Computed values

Cs2Hg6S7 in P42nm, after r2SCAN+rVV10 structural relaxation / G₀W₀@PBE / calculated E_gap: 1.46 eV [expt.: band gap 1.63 eV (tetragonal)]
rock-salt AgF in Fm-3m / BLYP / average volume per atom: 16.6 Å3/atom [expt.: volume 14.89 Å³/atom (diffraction)]
spinel FeCr2O4 / PBEsol / magnetic moment per atom: 0.14 μ_B/atom [expt.: saturation moment per atom 0.12 μB (spinel, 4.2 K, at 10 kOe)]
AlB2-type CrB2, r²SCAN-relaxed geometry / RPA / heat of formation: -0.34 eV per atom [expt.: formation enthalpy -30 kcal/mol, or -0.434 eV/atom (hexagonal)]
Mg2Pb in Fm-3m / r²SCAN0 / calculated direct gap Eg^dir: 1.58 eV
LaIn3 in Pm-3m / r²SCAN+D3 / longitudinal sound speed: 3.64 km s⁻¹ / transverse sound velocity vt: 2.05 km s⁻¹ / θD: 227 K [expt.: Debye temperature 170 K (AuCu3 type, calorimetric, fit to heat capacity over 7-300 K)]
Tl4Ta2S11 in P-1 / RPBE (remark: it relaxed far from the starting structure) / average volume per atom: 34.9 Å3/atom [expt.: volume 25.74 Å³/atom (diffraction)]
NaCaB5O6(OH)6·5H2O in P-1 / revTPSS / aggregate shear modulus: 16.2 GPa / isotropic Young's modulus: 41.2 GPa / polycrystalline Poisson's ratio ν: 0.276 / elastic stiffness coefficient c11: 69.1 GPa / elastic stiffness coefficient c12: 13.6 GPa / elastic stiffness coefficient c13: 14.9 GPa
KZn4(BO3)3 in P2/c / r2SCAN / heat of formation: -2.12 eV per atom
Li3NiCoMnO6 in C2 / PBE0 / calculated E_gap: 4.23 eV
ZrGeO4 in I41/a / MS2 / bulk modulus B0: 228 GPa [expt.: bulk modulus 238 GPa]
Sr(NO3)2 in Pa-3 / r2SCAN / aggregate shear modulus: 14.0 GPa / isotropic Young's modulus: 37.2 GPa / polycrystalline Poisson's ratio ν: 0.333 / elastic stiffness coefficient c11: 48.5 GPa / elastic stiffness coefficient c12: 31.5 GPa / elastic stiffness coefficient c13: 31.5 GPa [expt.: shear modulus 11.5 GPa (293 K, Hill average of single-crystal elastic constants), Young's modulus 30.9 GPa (293 K, Hill average of single-crystal elastic constants), Poisson's ratio 0.347 (293 K, Hill average of single-crystal elastic constants), C11 42.5 GPa (at 293 K), C12 29.46 GPa (298 K)]
GdNi in Cmcm / PBEsol / heat of formation: -0.39 eV per atom [expt.: formation enthalpy -0.314 eV/atom (powder, direct synthesis calorimetry)]
lacunar spinel GaNb4S8 / revTPSS / magnetic moment per atom: 0.00 μ_B/atom
spinel MnFe2O4 in Fd-3m / r²SCANh / bulk modulus B0: 179 GPa [expt.: bulk modulus 185 GPa (spinel)]
double perovskite Ca2InNbO6 / HSE06+D3 / ε(0): 24.7 [expt.: Ca(In0.5Nb0.5)O3 (alloy, perovskite): static permittivity 30 (ceramic, microwave frequency)]
D022 VNi3 / r²SCAN+D3 / length of lattice vector a: 3.471 angstrom / c-axis lattice parameter: 7.093 angstrom [expt.: a = 3.55 Å (TiAl3 type (DO22))]
chalcostibite CuSbS2 in Pnma / r2SCAN / heat of formation: -0.32 eV per atom [expt.: formation enthalpy -126.9 kJ/mol (powder, 298 K, EMF with a Cu+ solid electrolyte)]
orthorhombic SiSe2, after r2SCAN+rVV10 structural relaxation / LC-ωPBE / calculated direct gap Eg^dir: 7.90 eV
rock-salt MnO in Fm-3m, structure optimized with r2SCAN+U / G₀W₀@HSE06 / calculated direct gap Eg^dir: 4.24 eV
AuBe5-type ZrNi5 / PBE+D3 / longitudinal sound speed: 6.08 km s⁻¹ / transverse sound velocity vt: 3.33 km s⁻¹ / θD: 480 K [expt.: Debye temperature 485 K (AuBe5 type)]
NaBaP3O9 in P212121 / LAK / calculated E_gap: 6.22 eV
HoAu3 in Pmmn / BLYP / length of lattice vector a: 5.129 angstrom / b-axis lattice constant: 6.511 angstrom / c-axis lattice parameter: 5.168 angstrom [expt.: a = 4.966, b = 6.06, c = 5.086 Å (diffraction, on the paper's own axes)]
AuTeI in P21/c, after r2SCAN+rVV10 structural relaxation / G₀W₀@r²SCAN / calculated E_gap: 1.53 eV [expt.: optical gap 0.9 eV (approximate value, spectral reflectance)]